formula	space group	system	theory	remark	result	experiment
cubic barium disilicide	-	-	HSE	-	average volume per atom 25.3 Å³ per atom	BaSi2 (P-3m1): volume = 25.20 Å³/atom (diffraction)
LiNbRhTl	F-43m	-	r²SCAN	-	harmonic mean of the directional hole effective masses 0.318 m₀	-
BiSbOS$_2$	P4/nmm	biaxially strained by -3% in the (001) plane	r2SCAN+D3(BJ)	-	average volume per atom 20.0 Å³ per atom	-
MnPd$_2$Pb	Fm-3m	biaxially strained by -1.2% in the (001) plane	r²SCAN	-	magnetic moment per atom 1.12 Bohr magnetons per atom	-
SrMg$_2$Sn$_2$	I4/mmm	-	r²SCAN	-	ΔH$_f$ -0.51 eV per atom	-
tantalum diselenide	R-3m	-	rev-vdW-DF2	-	theoretical E$_{gap}$ 0.00 eV	TaSe2 (2H, P63/mmc): band gap = 0 eV (a metal, no gap)
CuScGeS$_4$	I-4	-	r²SCAN	doubtful	harmonic mean of the directional hole effective masses 2.620 m₀	-
NbCo$_2$	Immm	-	GGA-PBEsol	without LO-TO splitting	maximum zone-center phonon frequency (no LO-TO splitting) 237 cm^-1	-
Ta$_2$HfNbC$_2$	P-1	-	PBEsol+DMFT	-	largest lasting magnetic moment of any d shell in the paramagnetic regime 0.081 μ_B; largest instantaneous d-shell magnetic moment 1.683 μ_B; quasiparticle mass enhancement factor m*/m$_b$ 1.021	-
CdGa4Sb4S	R3m	-	r²SCAN	-	ΔH$_f$ -0.34 eV per atom	-
Nb$_4$N$_4$SO$_3$	P1	-	r2SCAN+D3(BJ)-ATM	doubtful	electron effective mass m* 0.97 m₀	-
CsRbLi$_2$I$_4$	Imm2	-	r²SCAN	-	electron effective mass m* 0.36 m₀	-
TiAl$_2$Si$_2$	P-3m1	-	LDA	-	ΔH$_f$ -0.14 eV per atom	-
Na$_2$PbGeTe$_3$Se	Cm	-	PET-MAD-S 1.6 (machine-learned potential)	-	ΔH$_f$ -0.66 eV per atom	-
Hg4SSeTe2	I-42m	-	PET-MAD-S 1.6 (machine-learned potential)	-	ΔH$_f$ -0.21 eV per atom	-
GaAlN2	R-3m	at 9 GPa	CAM-B3LYP	-	theoretical E$_g$^dir 7.654 eV	-
Ba2SrMn2O8	R-3m	+1.5% biaxial strain in the (0001) plane	PBEsol+U	-	magnetic moment per atom 0.31 Bohr magnetons per atom	-
HfZn$_2$Sb	I-4m2	-	GGA-PBEsol	-	bulk resistivity × MFP, directional mean 16.44 10⁻¹⁶ Ω m²; basal-plane ρλ 14.53 10⁻¹⁶ Ω m²; product of resistivity and electron mean free path along the c direction 22.30 10⁻¹⁶ Ω m²; Poisson's ratio (Voigt–Reuss–Hill average) 0.250; polycrystalline longitudinal sound velocity 4.376 km s⁻¹; polycrystalline transverse sound velocity 2.525 km s⁻¹	-
iridium pernitride	P2$_1$/c	+1.2% uniaxial strain parallel to [010]	SevenNet-l3i5 (machine-learned potential)	-	min. optical phonon freq. at Γ (imag. as negative) 117.1 cm^-1	-
Y3TiO	Pm-3m	on the lattice of Y3ZrO	OFR2	-	density of electronic states g(E) within roughly 0.2 eV on either side of the Fermi level 1.500 states/eV per atom	-
Lu2Ir3Ga	R-3m	-	optB88-vdW	doubtful: it includes the strain energy of another functional's geometry	ΔH$_f$ -0.87 eV per atom	-
Zn$_2$HfTiO$_6$	R3	-	HSE	-	theoretical E$_{gap}$ 4.87 eV	-
Sr$_6$Si$_2$N	Fm-3m	-	PET-OMAD-S (machine-learned potential)	-	bulk modulus K 31 GPa	-
Sn2O3	C2/m	+1% biaxial strain in the (001) plane	rVV10	-	average volume per atom 16.3 Å³ per atom	-